Calculated properties

crystal; space group; case; expt.; functional; cell volume per atom [Å^3/atom]
Mg2LaZn2; I4/mmm; ε_biax = -3% in the (110) plane; -; LDA; 20.8
Cs4AuI2Cl; P2/m; -; -; MACE-MPA-0+D3(BJ) (machine-learned potential); 48.9
ZrVAl2; P4/mmm; -; -; HSE06; 16.5
Ti3Pd5; P4/mmm; +1.6% biaxial strain in the (110) plane; -; PBEsol; 15.3
YAuSe2; C2/m; -; -; PBEsol; 29.5
VIrMn; P63/mmc; -; -; PBEsol; 12.3
BaYS2F; P4/mmm; -; -; PET-MAD-S 1.6+D3(BJ) (machine-learned potential); 24.6
CsI2Cl; R-3m; -; -; PET-OMat-S (machine-learned potential); 48.5
NbW2Mo3; Amm2; -; -; HSE06; 15.9
ordered CdS0.75Se0.25; Amm2; -; -; PBEsol; 25.5
alpha-Li3BN2; -; under 10 GPa; Li3BN2 (P42/mnm) at ambient pressure: volume = 9.45 Å³/atom (diffraction); PBEsol; 8.2
stannite-type CuMn2InSe4; I-42m; ε_biax = -2.25% in the (001) plane; -; r2SCAN; 24.3
Mg2Hg4S3Se3; P2/m; -; -; PBEsol; 21.0
ScGaAlN3; Imm2; under uniaxial strain of +0.75% in the [010] direction; -; SCAN+rVV10; 9.7
Sc2ZnAl3; R-3m; ε_biax = -0.75% in the (0001) plane; -; r2SCAN-L; 17.1
cinnabar (HgS); -; -; volume = 23.55 Å³/atom (diffraction); SCAN+rVV10; 24.4